compound & space group & system & measured & functional & remark & result \\
\hline
YScMg2B2 & P-4m2, No. 115 & - & - & r2SCAN meta-GGA & - & density 3.21 g/cc; E_compound − E_competing phases 390 meV atom⁻¹; cohesive energy of the solid 4.10 eV atom⁻¹; D(E_F) 0.02 per eV per atom \\
ordered Ga0.2Al0.8 & R-3m, No. 166 & - & - & G₀W₀@r²SCAN & - & G0W0 electron lifetime at 2 eV 16.6 fs; G0W0 electron inelastic mean free path at 2 eV 25.0 nm; G0W0 electron inelastic mean free path at 5 eV 4.8 nm; τ_h at 2 eV (G₀W₀) 13.6 fs; G0W0 hole inelastic mean free path at 2 eV 19.2 nm \\
MoO(SO4) & P21/m & temperature: 300 & - & Boltzmann equation in the hybrid HSE06 & without scattering by spins & average lattice thermal conductivity at 300 K from the Boltzmann transport equation (HSE06) 2.84 W/(m·K); HSE06 lattice thermal conductivity along the least conductive direction at 300 K 1.63 W/(m·K); maximum-to-minimum directional phonon thermal conductivity ratio at 300 K from HSE06 2.5 \\
rutile tin dioxide & - & temperature: 300, grain: 20 & - & Boltzmann equation in PET-MAD, on a structure that the potential relaxed and DFT didn't & - & average lattice thermal conductivity at 300 K for a grain size of 20 nm (BTE, machine-learning potential) 12.05 W/(m·K) \\
Sc3ZnAl7Ge & P-1 & - & - & r2SCAN meta-GGA & - & electrical resistivity due to phonon scattering at 300 K in the direction of highest conductivity, calculated with r²SCAN 10.83 μΩ-cm; maximum-to-minimum directional resistivity ratio from the r²SCAN functional 1.11; Ziman resistivity ρ_e-ph at T = 77 K (r²SCAN) 1.16 μΩ-cm; r2SCAN phonon-limited TCR at 300 K 0.394 % per K; τ_Drude (300 K, r2SCAN) 15.3 fs; r2SCAN plasma frequency 5.30 eV \\
K2PrSbS4 & P-1, No. 2 & - & - & r²SCAN+rVV10 & - & bulk elastic modulus 34 GPa \\
Ga19P7Se13 & Cm & - & - & DD-RSH-CAM with spin-orbit coupling & - & theoretical bandgap energy 1.64 eV \\
hafnium tungstate & C2/m, No. 12 & - & - & HSE06 hybrid DFT & - & theoretical smallest direct gap 2.98 eV; density 6.04 g/cc; E_compound − E_competing phases 63 meV atom⁻¹ \\
sodium cuprate(III) & Pnma, No. 62 & temperature: 300 & - & r²SCAN+U & - & κ_ph ∥ c (300 K, BTE, r2SCAN with Hubbard U) 4.47 W/(m·K) \\
LaSmO2Te & P3m1, No. 156 & temperature: 300 & - & r2SCAN meta-GGA & - & lattice contribution to the c-axis thermal conductivity at 300 K from Boltzmann transport theory at the r2SCAN level 8.01 W/(m·K); κ_L(isotopically pure)/κ_L(natural) − 1 (r2SCAN, 300 K) 2.7 % \\
Ti3B2N2 & R-3m, No. 166 & - & - & anisotropic Eliashberg theory in r²SCAN & - & superconducting transition temperature from anisotropic Eliashberg theory with the r2SCAN functional 2.7 K \\
V2AlC MAX phase & P63/mmc & spin-orbit: if heavy & resistivity = 80 μΩ cm (polycrystal, 295 K, four-probe) & phonons alone in r²SCAN, at 300 K & - & phonon-limited electrical resistivity at 300 K 18.59 μΩ-cm; conduction-electron mean free path at 300 K calculated with r2SCAN plus any correction for spin-orbit interaction 7.0 nm \\
MgHg2CdSe4 & I-42m, No. 121 & - & - & r²SCAN+rVV10 & - & average volume per atom 28.1 Å^3/atom \\
VCoSb & F-43m, No. 216 & - & - & r2SCAN meta-GGA & - & rms Fermi velocity 1.50 10⁵ m/s; unscreened plasma frequency along a 1.90 eV; Drude plasma frequency for E ∥ b 1.90 eV; intraband plasma frequency for c-axis polarisation 1.90 eV \\
chromium(II) fluoride & P4_2/mnm, No. 136 & - & CrF2 (P21/c): formation enthalpy = -778 kJ/mol (298 K) & r²SCAN+U & - & ΔE_f -2.65 eV atom⁻¹ \\
ordered Mg0.5Cd0.5S & Pmc2_1, No. 26 & temperature: 300 & - & Boltzmann equation in PET-MAD, on a structure that the potential relaxed and DFT didn't & - & off-diagonal fraction κ_OD/κ_L at 300 K (phonon Boltzmann transport, MLFF) 2.35 %; 4ph share of the total scattering rate of heat-carrying phonons at 300 K (phonon BTE with an ML potential) 13.3 %; phonon mean free path at which the normalized cumulative κ_L reaches 0.5 (BTE with an MLFF, T = 300 K) 55.0 nm; phonon thermal conductivity along a at 300 K from the BTE with MLIP force constants 9.27 W/(m·K); κ_lat along the b axis at 300 K from the phonon Boltzmann equation with a machine-learned potential 3.70 W/(m·K); phonon thermal conductivity along the c axis at 300 K from the BTE with an ML potential 8.11 W/(m·K) \\
LaTi(BO3)2 & P2_1/m, No. 11 & - & - & r²SCAN+U & - & bulk elastic modulus 149 GPa \\
LuScVMoC4 & P-6m2, No. 187 & - & - & DFT (PBEsol) & - & net spin moment 0.00 μB per atom \\
Tc7N & R-3, No. 148 & - & - & r2SCAN meta-GGA & - & net spin moment 0.00 μB per atom \\
sodium holmium fluoride & P-1, No. 2 & - & - & r²SCAN0 & - & average volume per atom 13.7 Å^3/atom \\
half-Heusler HfIrSb & F-43m, No. 216 & temperature: 900, bands: hse06, carriers: holes, doping: 19 & - & derived from AMSET without the carriers' screening of phonons (r²SCAN's bands fitted to HSE06's, with spin-orbit coupling), and from the phonons' Boltzmann equation (r²SCAN) & - & maximum p-type thermoelectric figure of merit at 900 K (κ_L scaled from 300 K) 0.39 \\
TlBaCu4Se4 & Cmmm, No. 65 & (1 3 1) surface & - & r2SCAN meta-GGA & - & E_surf 0.28 J/m2 \\
AgZn2InS4 & I-4, No. 82 & - & - & HSE06 hybrid DFT & - & net spin moment 0.00 μB per atom \\
Cs4Te2Se3S & Pm, No. 6 & (0 1 0) surface & - & r²SCAN+rVV10 & - & E_surf 0.42 J/m2 \\